Simulation summary

GLLB-SC gives GaInSSe (space group P3m1) (+3% biaxial strain in the (0001) plane, other dimensions held) a hole mass (harmonic mean over directions) of 0.304 m_e.
SevenNet-0 (machine-learned potential) predicts that Pb3Na (space group P4/mmm) (remark: doubtful) has a volume of 30 Å³ per atom. Measurements on Pb3Na (Pm-3m) find a volume of 29.13 Å³/atom (diffraction).
DFT-PBEsol predicts that CoIrAl2 (space group Fm-3m) has a calculated band gap of 0.0 eV.
DFT (r2SCAN) gives TiGe2O6 (space group C2) (-3% biaxial strain in the (010) plane) a volume of 14 Å³ per atom.
r2SCAN+D3(BJ) gives Sb4S3Te3 (space group C2/m) (+2% biaxial strain in the (001) plane) a longest distance from Te to its first shell of neighbours of 3.113 Å and a strain normal to the (001) plane of -1.167 %.
PBE+D3(BJ) gives beta-GaSe (space group P63/mmc) (-2.25% biaxial strain in the (0001) plane) a lowest optical phonon at the zone centre (negative if imaginary) of 18.89 cm⁻¹.
MACE-MPA-0+D3(BJ) (machine-learned potential) predicts that Mo3WS4Se4 (space group P3m1) (+2% biaxial strain in the (0001) plane, other dimensions held) has an energy relative to the unstrained cell of 13.12 meV/atom and a mean in-plane stress, positive in tension of 5.179 GPa.
DFT-PBE predicts that indium monoantimonide (space group P4/mmm) (at 1.5 GPa) has a volume of 29 Å³ per atom. In experiments on InSb (F-43m) at ambient pressure, the volume is 33.98 Å³/atom (diffraction).
PET-OMAD-S (machine-learned potential) gives Ga4NbSc (space group F222) a lowest optical phonon at the zone centre (negative if imaginary) of 34.10 cm⁻¹.
SevenNet-0 (machine-learned potential) predicts that Ru3Nb2Ta (space group P4/mmm) (-1.2% biaxial strain in the (100) plane) has a volume of 16 Å³ per atom.
PBE0@PBE gives K2SeO (space group P63mc) a calculated smallest direct gap of 2.953 eV.
DFT (r2SCAN) predicts that AlSb (space group P4/mmm) (on the lattice of GaSb) has a density of states within about 0.2 eV of the Fermi level of 0.461 states/eV per atom.
HSE06@PBE gives SrBaO2 (space group P4/mmm) (at 3 GPa) a calculated smallest direct gap of 3.603 eV.
rev-vdW-DF2 predicts that germanium(II) fluoride (space group Pnma) has a formation energy of -2.2 eV per atom. In the lab, GeF2 (P212121) shows a formation enthalpy of -157.3 kcal/mol (single crystal, 298 K, fluorine bomb calorimetry).
DFT-PBE predicts that NiZr (space group R-3m) (at 7.5 GPa) has a volume of 17 Å³ per atom. Measurements on NiZr (Cmcm) at ambient pressure find a volume of 16.65 Å³/atom (diffraction).
DFT-PBE gives VNi9Ga2 (space group P4/mmm) a magnetic moment of 0.0 μB per atom.